First-principles data

- HgSe₂Zn(11-20) surface in P3m1, no. 156, thickness t = 4.2 Å: PBE electron affinity (EA) 3.90 eV
- PbSnI6 in R3: r2SCAN+D3(BJ) lattice parameter a 7.630 angstrom, c lattice constant 20.14 angstrom, D_calc 5.335 g/cm^3, ⟨d_NN⟩ 2.930 angstrom, mean spacing of neighbouring layers 6.713 angstrom
- beta-N₄Si₃, Oᵢ× center, supercell of 28 atoms, under silicon-rich conditions: SevenNet-0 (machine-learned potential) formation enthalpy 2.00 eV
- CNTi₂(10-10) surface in P-3m1, no. 164, thickness t = 10.4 Å: RPBE (remark: doubtful: it includes the strain energy of another functional's geometry) E_surf 2.14 J/m2
- gamma-CuTi(001) surface, thickness t = 11.9 Å: PBEsol work function Φ 4.20 eV
- β-INZr, V_{Zr}× center, periodic cell with 24 atoms: LDA (remark: doubtful: the moment doesn't fit the electron count, so bands are partly filled on this k-mesh) total magnetization of the cell 1.412 μB, largest atomic spin magnetic moment 0.348 μB
- S₇TeW₄ in P3m1, no. 156, Br_{S} center (site 2 of 7), 1 in every 21 substituted: PBE+D3(BJ) lattice parameter a 3.196 angstrom, c lattice constant 24.88 angstrom, mean distance between the dopant and its 3 nearest neighbours 2.660 angstrom, change in cell volume per atom 1.033 %
- OPb in P4/nmm, no. 129, atomically thin sheet, thickness of 3 layers: rVV10 cleaving energy 0.46 J/m2
- PtSn₄(001) surface in Ccce, no. 68, thickness t = 9.6 Å: r2SCAN+SOC (remark: doubtful: it includes the strain energy of another functional's geometry) E_surf 0.65 J/m2
- Sc2YN3 in I4/mmm, (110) surface, 6.9 Å film: PBEsol ⟨d_NN⟩ 2.209 angstrom, film thickness (nucleus to nucleus) 4.801 angstrom, smallest interatomic separation 2.151 angstrom
- orthorhombic PtSi in Pnma: PBEsol lattice parameter a 5.585 angstrom, unit-cell edge length b 3.607 angstrom, c lattice constant 5.913 angstrom, D_calc 12.44 g/cm^3, ⟨d_NN⟩ 2.422 angstrom, smallest interatomic separation 2.422 angstrom; vs experiment: a = 5.577, b = 3.587, c = 5.916 Å (diffraction, on the paper's own axes), density = 12.4 g/cm³ (orthorhombic, 298 K)
- GeN₈Si₅ in Pm, no. 6: BLYP theoretical widest DOS gap near the Fermi level E_F 4.024 eV, theoretical electronic gap between occupied and empty levels 4.024 eV